Calculated properties

compound, symmetry, case, theory, remark, result, measured
Al5P2As3, I-4m2, "(100) surface, 4.0 Å film", HSE06, -, ionisation energy 6.15 eV, -
Hg2SeTe, P3m1, "(11-20) surface, 6.9 Å film", WC, -, electron affinity (EA) 4.21 eV, -
Co₃Ni₂Cu, P3̄m1, -, EAM (force field), -, incompressibility 166 GPa, -
manganese telluride (MnTe), Fm3̄m, "(110) face, 9.9 Å thick layer", PBEsol, not the ground state, WF 4.03 eV, "MnTe (P63mc): work function = 4.2 eV (film, UPS)"
Cd₆S₅Se, Cm, "In at the Cd position (site 1 of 6), 1 of 18 replaced", LDA, doubtful: it includes the strain energy of another functional's geometry, substitution energy 0.75 eV, -
iridium ditelluride (IrTe₂), P3̄m1, "(101̄0) face, 6.8 Å thick layer", PBE, -, average DOS within approximately ±0.2 eV of the Fermi level 0.352 states/eV per atom, -
ordered Mg₀.₄Zn₀.₆O, Imm2, -, mBJ, -, calculated energy gap 3.21 eV, "Mg0.4Zn0.6O (alloy, wurtzite, P63mc): optical gap = 4.35 eV (film, 298 K, direct-gap plot, excitonic edge, barrier layer, optical transmittance)"
KCaCO₃F (112̄0), P6̄m2, 5.2 Å thick layer, LDA, -, electron affinity (EA) 2.03 eV, -
NiZrP₂ (100), P4/nmm, 5.4 Å thick layer, PBE, -, calculated energy gap 0.00 eV, -
Zn2Cd3S4Te, I-4m2, "neutral Cd vacancy (next to 4 S), 30-atom cell", PBE, -, maximum site-projected spin moment 0.000 μ_B, -
PdTa2S3Te3, -, sheet, PBE, -, average nearest-neighbor distance 2.526 angstrom; geometric thickness (center to center of the outermost atoms) 4.143 angstrom; a 3.391 angstrom; unit-cell edge length b 19.08 angstrom; average distance from Te to its 3 nearest neighbors 2.819 angstrom, -
AlSc₂InN₄, I4/mmm, "S at the N position (next to 1 Al, 1 In and 4 Sc), 1 of 16 replaced", PBEsol, -, calculated widest band gap in the vicinity of the Fermi level 0.458 eV; calculated E_LUMO − E_HOMO 0.000 eV, -
antiferrodistortive strontium titanate, -, -, PBE, -, cell volume per atom 12.3 Å3/atom, volume = 11.84 Å³/atom (diffraction)
white tin (tin), -, -, PBE, -, a 5.932 angstrom; c 3.228 angstrom; mass per unit volume 6.942 g cm⁻³; average nearest-neighbor distance 3.074 angstrom; shortest interatomic distance d_min 3.074 angstrom, "a = 5.82, c = 3.18 Å (tetragonal, 293 K), density = 7.3 g/cm³ (white tin (β, body-centred tetragonal))"
FeSn2, I4/mcm, "(101) surface, 6.1 Å film", LDA, not the ground state, magnetic moment 0.60 μB/atom, -
B2 iron rhodium (110), -, 10.5 Å thick layer, PBEsol, -, magnetic moment 2.11 μB/atom, -
ordered Cd₀.₅Zn₀.₅O, Cm, "neutral Cd-on-Zn antisite (site 2 of 3), 36 atoms/cell", PBE, -, average outward displacement of the defect's nearest neighbors 0.188 angstrom; largest host-atom relaxation distance 0.201 angstrom, -
In₂AlP₂As (112̄0), P3m1, 8.3 Å thick layer, HSE06@PBE, -, ionisation energy 5.72 eV, -
ordered PbSe₀.₅Te₀.₅, R3̄m, -, HSE06, -, calculated minimum vertical band gap 1.071 eV, "PbSe0.5Te0.5 (alloy, Fm-3m): band gap = 0.3 eV (300 K, optical gap)"
AlBN₂ (112̄0), P3m1, 7.1 Å thick layer, PBE, -, electron affinity (EA) 2.48 eV, -
WSeTe, Pm, "neutral vacancy on the W sublattice (next to 5 Se and 1 Te), 24 atoms/cell", rev-vdW-DF2, -, average outward displacement of the defect's nearest neighbors 0.025 angstrom; largest host-atom relaxation distance 0.553 angstrom, -
BAl5N6, R3, "neutral B vacancy, 48-atom cell", r2SCAN, -, M_tot per cell 3 μ_B; maximum site-projected spin moment 0.453 μ_B, -
Ba₂LaNbO₆ (010), C2/m, 12.3 Å thick layer, PBE, -, electron affinity (EA) 2.48 eV, -
InCu₃O₂, P2, -, PBE, -, shortest interatomic distance d_min 1.827 angstrom, -